First-principles data

crystal & space group & case & observed & theory & remark & result \\
\hline
Zn4SSeTe2 & R3m & - & - & HSE & - & calculated widest gap near the Fermi level 1.262 eV; calculated gap between filled and empty levels 1.262 eV \\
MgHgSe$_{2}$ & P2$_{1}$/m, No. 11 & - & - & mBJ & - & calculated widest gap near the Fermi level 1.218 eV; calculated gap between filled and empty levels 1.218 eV \\
scheelite-type ZrSiO$_{4}$ & - & point defect Au$_{Zr}$, site fraction 1/8 & undoped ZrSiO4 (amorphous): band gap 6.0 eV & HSE & - & calculated widest gap near the Fermi level 3.039 eV; calculated gap between filled and empty levels 1.446 eV; net spin moment of the cell 1 μB; largest spin moment on one atom 0.414 μB \\
HfTiGe$_{2}$O$_{8}$ & Pm, No. 6 & point defect F$_{O}$ (site 7 of 8), site fraction 1/32 & - & r²SCAN+rVV10 & - & calculated widest gap near the Fermi level 2.233 eV; calculated gap between filled and empty levels 0.184 eV \\
ordered In$_{0.25}$Ga$_{0.25}$Al$_{0.5}$N & I$\bar{4}$2m, no. 121 & Mg$_{Al}$, on 1 of 8 sublattice sites & - & DD-r²SCANH & - & calculated widest gap near the Fermi level 2.738 eV; calculated gap between filled and empty levels 0.000 eV; net spin moment of the cell 1 μB; largest spin moment on one atom 0.172 μB \\
CdZn$_{3}$S$_{2}$Se$_{2}$ & P$\bar{4}$m2, No. 115 & - & - & GGA-PBEsol & - & calculated widest gap near the Fermi level 1.230 eV; calculated gap between filled and empty levels 1.230 eV \\
KB3H8 & Cmcm & - & - & PBEsol+D3(BJ) & - & calculated widest gap near the Fermi level 5.500 eV; calculated gap between filled and empty levels 5.500 eV \\
Ag$_{2}$ZnAlF$_{7}$ & Imma, No. 74 & point defect Hg$_{Ag}$ (8-fold site), site fraction 1/8 & - & HSE & doubtful: a hybrid seldom loses a moment, so this one has probably kept a false state from its start & calculated widest gap near the Fermi level 1.952 eV; calculated gap between filled and empty levels 0.000 eV; net spin moment of the cell 0.000 μB; largest spin moment on one atom 0.000 μB \\
orthorhombic perovskite SrZrO$_{3}$ & Pnma, No. 62 & point defect S$_{O}$ (site 2 of 2), site fraction 1/24 & - & ωB97X & - & calculated widest gap near the Fermi level 9.645 eV; calculated gap between filled and empty levels 9.645 eV \\
Al$_{4}$PAsSb$_{2}$ & Pmm2, No. 25 & point defect Se$_{P}$, site fraction 1/4 & - & r²SCAN & - & calculated widest gap near the Fermi level 0.906 eV; calculated gap between filled and empty levels 0.000 eV \\
TeO$_{3}$ & R$\bar{3}$c, No. 167 & point defect W$_{Te}$, site fraction 1/8 & undoped TeO3 (R-3c): band gap 3.1 eV (reanalysis of a published diffuse reflectance spectrum) & r²SCAN+SOC & - & calculated widest gap near the Fermi level 2.271 eV; calculated gap between filled and empty levels 2.271 eV \\
Ba$_{3}$HfSn$_{2}$O$_{9}$ & P$\bar{3}$m1, No. 164 & - & - & HISS & - & calculated widest gap near the Fermi level 5.710 eV; calculated gap between filled and empty levels 5.710 eV \\
post-perovskite MgGeO$_{3}$ & Cmcm, No. 63 & point defect In$_{Mg}$, site fraction 1/6 & undoped MgGeO3 (Pbca): optical gap 5.68 eV (polycrystal, 295 K, diffuse reflectance) & HSE & - & calculated widest gap near the Fermi level 3.584 eV; calculated gap between filled and empty levels 0.000 eV \\
K$_{2}$ZnTe$_{2}$ & C2/c, No. 15 & point defect Vac$_{Zn}^{0}$, 30-atom simulation cell & undoped K2ZnTe2 (Ibam): band gap 3.0 eV (powder, optical) & r²SCANh & - & calculated widest gap near the Fermi level 2.352 eV; calculated gap between filled and empty levels 0.000 eV; net spin moment of the cell 2 μB; largest spin moment on one atom 0.321 μB \\
tetradymite-type Sb$_{2}$SeTe$_{2}$ & - & point defect Al$_{Sb}$, Al doping level: 7.14% & undoped Sb2SeTe2 (R-3m): band gap 0.34 eV (296 K, optical transmission) & HISS+SOC & - & calculated widest gap near the Fermi level 0.558 eV; calculated gap between filled and empty levels 0.558 eV \\
PbCl2-type SnCl$_{2}$ & - & point defect Al$_{Sn}$, site fraction 1/8 & undoped SnCl2 (Pnma): band gap 3.9 eV (300 K, diffuse reflectance) & rev-vdW-DF2 & - & calculated widest gap near the Fermi level 1.725 eV; calculated gap between filled and empty levels 0.316 eV \\
Ba3InS4Cl & I4/mcm & neutral S vacancy, 36-atom cell & - & RS-DDH & - & calculated widest gap near the Fermi level 3.378 eV; calculated gap between filled and empty levels 3.378 eV \\
Li$_{2}$TaBiO$_{6}$ & R3, No. 146 & point defect Zr$_{Ta}$, site fraction 1/7 & - & HSE & doubtful: the cells may be in different spin or electronic states, so their differences needn't come from the stated change & calculated widest gap near the Fermi level 2.766 eV; calculated gap between filled and empty levels 0.186 eV; largest spin moment on one atom 0.197 μB \\
Mg3BN3 & P4/mmm & Au substituting for Mg (5-fold site), 1 in 24 & - & HSE & - & calculated widest gap near the Fermi level 1.149 eV; calculated gap between filled and empty levels 0.000 eV; largest spin moment on one atom 0.195 μB \\
Cd$_{2}$HgZnS$_{4}$ & I$\bar{4}$, No. 82 & - & - & HSE & - & calculated widest gap near the Fermi level 1.846 eV; calculated gap between filled and empty levels 1.846 eV \\
Si$_{3}$Ge$_{2}$Sn & Pmm2, No. 25 & point defect Si$_{Sn}^{0}$ (site 1 of 2), 24-atom simulation cell & - & HSE & - & calculated widest gap near the Fermi level 0.781 eV; calculated gap between filled and empty levels 0.781 eV \\
B-Nb$_{2}$O$_{5}$ & C2/c, No. 15 & vanadium on the niobium site, V doping level: 5% & Nb2O5 (phase not stated): band gap 3.4 eV (n-type) & GGA-PBEsol & - & calculated widest gap near the Fermi level 2.231 eV; calculated gap between filled and empty levels 2.231 eV \\
Al32P20SiAs11 & Cm & - & - & r²SCAN & - & calculated widest gap near the Fermi level 1.891 eV; calculated gap between filled and empty levels 0.000 eV \\
MgAgP & F$\bar{4}$3m, No. 216 & point defect Vac$_{Mg}^{0}$, 24-atom simulation cell & - & HSE & - & calculated widest gap near the Fermi level 0.646 eV; calculated gap between filled and empty levels 0.000 eV \\
NiSnO$_{3}$ & R3c, No. 161 & - & - & HSE12s & - & calculated widest gap near the Fermi level 3.548 eV; calculated gap between filled and empty levels 3.548 eV; largest spin moment on one atom 1.763 μB \\
monoclinic TiCaP2O8 & C2/m & As_P defect, site fraction 1/6 & - & TM & - & calculated widest gap near the Fermi level 2.584 eV; calculated gap between filled and empty levels 2.584 eV \\
YSc$_{3}$In$_{2}$N$_{6}$ & C2, No. 5 & - & - & HSE & - & calculated widest gap near the Fermi level 2.621 eV; calculated gap between filled and empty levels 2.621 eV \\
Na2CdSnO4 & P2/m & neutral Sn-on-Cd antisite, 32-atom cell & - & r²SCAN & - & calculated widest gap near the Fermi level 1.614 eV; calculated gap between filled and empty levels 0.000 eV \\
Te4O9 & R-3 & - & - & vdW-DF3-opt1 & - & calculated widest gap near the Fermi level 2.342 eV; calculated gap between filled and empty levels 2.342 eV \\
YScGe$_{2}$O$_{7}$ & C2, No. 5 & point defect Vac$_{O}^{0}$ (site 4 of 4), 33-atom simulation cell & - & DD-RSH-CAM & - & calculated widest gap near the Fermi level 5.913 eV; calculated gap between filled and empty levels 5.913 eV \\
MgV$_{2}$Cl$_{6}$ & C2/m, No. 12 & point defect Va$_{V}^{0}$, 27-atom simulation cell & - & LC-ωPBE & not the ground state; doubtful & calculated widest gap near the Fermi level 5.712 eV; calculated gap between filled and empty levels 5.712 eV \\
Be2Cd2Zn3S7 & Cm & neutral Zn-on-Be antisite (site 1 of 2), 42-atom cell & - & GW (G₀W₀@r²SCAN) & - & calculated widest gap near the Fermi level 3.353 eV; calculated gap between filled and empty levels 3.353 eV \\